crystal	symmetry	case	measured	theory	calculated VBM–CBM gap [eV]
Ruddlesden-Popper distrontium titanate	I4/mmm	under +3.6% shear between [110] and [001]	unstrained Sr2TiO4 (I4/mmm): band gap = 3.25 eV (powder, photoelectrochemical photocurrent spectrum)	LDA	1.9
Al₄ZnPdY₂	Amm2	-	-	HSEsol	0.0
Zn₂CdSSe₂	Cm	-	-	DD-r2SCANH	2.5
chalcopyrite magnesium silicon nitride	-	at p = 5 GPa	MgSiN2 (wurtzite-type superstructure, orthorhombic, Pna21) at ambient pressure: band gap = 5.6 eV (powder, X-ray absorption and emission spectroscopy)	GW (G0W0 from HSE06)	5.3
NbGeP	P4/nmm	-	-	vdW-DF-cx	0.0
Lu₃MgO	Pm3̄m	at the lattice parameters of MgLa₃O	-	HSE06	0.0
CsPbBr3	R-3c	+1.5% biaxial strain in the (0001) plane	-	HSE06	2.6
In₂B₃P₃As₂	R3m	-	-	HISS	0.0